Computed values

ScSbSeTe2 in R3m, sheet, 3 layers by PBE+D3(BJ) (remark: doubtful) -> electron work function 3.24 eV
RhCo, (001) film, about 8 Å thick ({10-11} on the underlying hexagonal axes) by r2SCAN -> electron work function 4.65 eV
HfZrZn, (110) film, about 9 Å thick, with Ag for the outermost Zn by RPBE -> electron work function 3.90 eV
bcc Fe in Im-3m, (001) surface, 4.3 Å film by PBE+rVV10L -> electron work function 3.86 eV [measured: work function 4.67 eV ((001) face)]
AgPb in Pm-3m, (110) surface, 10.3 Å film by r2SCAN -> electron work function 4.05 eV
Co2PtSi6 in P-3m1, (10-10) slab, 9.9 Å thin film by PBEsol -> electron work function 4.99 eV
NaPtInPb in F-43m, (110) surface, 4.9 Å film by LDA -> electron work function 3.33 eV
InSbTe3 in R3m, two-dimensional (2D) nanosheet, 3-layer slab by optB88-vdW (remark: doubtful) -> electron work function 4.73 eV